Calculated properties

| compound | space group | case | expt. | theory | remark | result |
|---|---|---|---|---|---|---|
| Ti6CuRu2Zn3 | Cmmm, No. 65 | - | - | r2SCAN+rVV10 | - | average volume per atom 15 Å³ per atom |
| LiMgTlF4 | I4mm, No. 107 | - | - | mBEEF | - | harmonic average of the effective mass of holes over crystal directions 1.569 m0 |
| Ta3Ti3CN2 | P3m1, No. 156 | - | - | DFT-PBEsol | - | B_0 233 GPa |
| BaMgOPo | P63mc, No. 186 | +1% isotropic strain within the (0001) plane | - | HISS+SOC | - | average volume per atom 29 Å³ per atom |
| rhombohedral europium oxyfluoride | - | - | - | HISS | doubtful | calculated band gap E_g 4.8 eV |
| Ta4Re | R-3m | - | - | DFT-HSE06 | - | B_0 238 GPa |
| Ca4PbTe5 | I4/mmm, No. 139 | +1.8% [100]/[001] shear strain | - | DFT-HSE06 | - | mean NN distance 3.191 Å; shortest Ca–X distance (X in the first shell) 3.180 Å; first-shell Ca bond distance (max.) 3.225 Å |
| TiSi (titanium monosilicide) | P4/mmm, No. 123 | - | - | DFT-HSE06 | - | average volume per atom 14 Å³ per atom |
| Rb2Au2SeS3 | Amm2 | - | - | DFT-PBEsol | doubtful | harmonic average of the effective mass of holes over crystal directions 0.890 m0 |
| SiC (silicon carbide) | Amm2, No. 38 | - | SiC (3C (zinc blende), F-43m): highest zone-centre phonon 797.5 cm⁻¹ (292 K, FTIR reflectance) | DFT (LDA) | without LO-TO splitting | top zone-centre optical mode 764 cm⁻¹ |
| PtPd6Au | Fm-3m, No. 225 | - | - | WC | - | density of electronic states g(E) within roughly 0.2 eV on either side of the Fermi level 1.642 states/eV per atom |
| MgFeO2 | P4/mmm, No. 123 | - | - | MACE-MPA-0 (machine-learned potential) | - | B_0 129 GPa |
| Cs2Na3LiP2 | Pm, No. 6 | - | - | DFT-HSE06 | - | average volume per atom 30 Å³ per atom |
| HfGeS4 | I41/a, No. 88 | - | - | DFT-r2SCAN | - | ΔE_f -0.9 eV/atom |
| VNbMo4 | P-3m1 | - | - | PET-OMat-S (machine-learned potential) | - | wavenumber of the lowest-lying optical phonon at the Brillouin zone centre (negative if imaginary) 180.4 cm⁻¹ |
| TiPdSn | P63/mmc, No. 194 | - | - | LAK | - | density of electronic states g(E) within roughly 0.2 eV on either side of the Fermi level 0.873 states/eV per atom |